| Compound | Space group | Case | experiment | Functional | Remark | Result |
|---|---|---|---|---|---|---|
| AgMnP2O7 | P21 | - | - | PBE+U | - | maximum local spin moment 3.950 μB |
| MnCl₃ | - | free-standing 2D crystal | - | HSE06 | - | maximum local spin moment 3.924 μB |
| Mn₂ZrWO₈ | No. 38 | - | - | HSE06 | - | maximum local spin moment 3.184 μB |
| MgFe₆P₄ | No. 187 | - | - | PBE | - | maximum local spin moment 0.000 μB |
| Sr2RuTiO6 | P4/mmm | +1.6% biaxial strain in the (001) plane | - | PBE | doubtful | maximum local spin moment 0.499 μB |
| FeCoW₂O₈ | No. 3 | (001) biaxial strain, ε = +2% | - | PBE | - | maximum local spin moment 3.703 μB; strain energy 5.543 meV atom⁻¹; average in-plane stress (tensile positive) 4.361 GPa |
| NaZnVF₆ | No. 102 | - | - | PBE+U | - | maximum local spin moment 1.900 μB |
| gamma-CoV₂O₆ | No. 2 | - | CoV2O6 (C2/m): ordered moment = 4.77 μB (for Co, including a large orbital part, at 4 K, by neutron diffraction, on a powder) | PBE+U | - | maximum local spin moment 2.700 μB |
| LiCrSi₂O₆ pyroxene | No. 15 | in the ferromagnetic phase | LiCrSi2O6 (P21/c): ordered moment = 2.06 μB (for Cr, by neutron diffraction) | r2SCAN | doubtful | maximum local spin moment 2.387 μB |
| GdRu₆GaGe₅ | No. 183 | - | - | PBE+U | - | maximum local spin moment 6.890 μB |
| CdCoTe₂ | No. 115 | - | - | LDA+U | - | maximum local spin moment 2.250 μB |
| CoBrCl | - | sheet | - | PBEsol | - | maximum local spin moment 2.428 μB |
| Co₂ZrWO₈ | No. 38 | - | - | PBE | not the ground state; doubtful | maximum local spin moment 2.648 μB |
| LiMnAs | No. 129 | (001) biaxial strain, ε = +1% | unstrained LiMnAs (tetragonal, antiferromagnetic, P4/nmm): ordered moment = 3.72 μB (for Mn, 1.6 K, neutron powder diffraction) | PBE | - | maximum local spin moment 3.967 μB |
| MnPS₃ | No. 12 | - | ordered moment = 4.43 μB (for Mn, by neutron diffraction) | PBE+D2 | - | maximum local spin moment 2.004 μB |
| BaLuV₂O₆ | No. 65 | - | - | r2SCAN | - | maximum local spin moment 1.410 μB |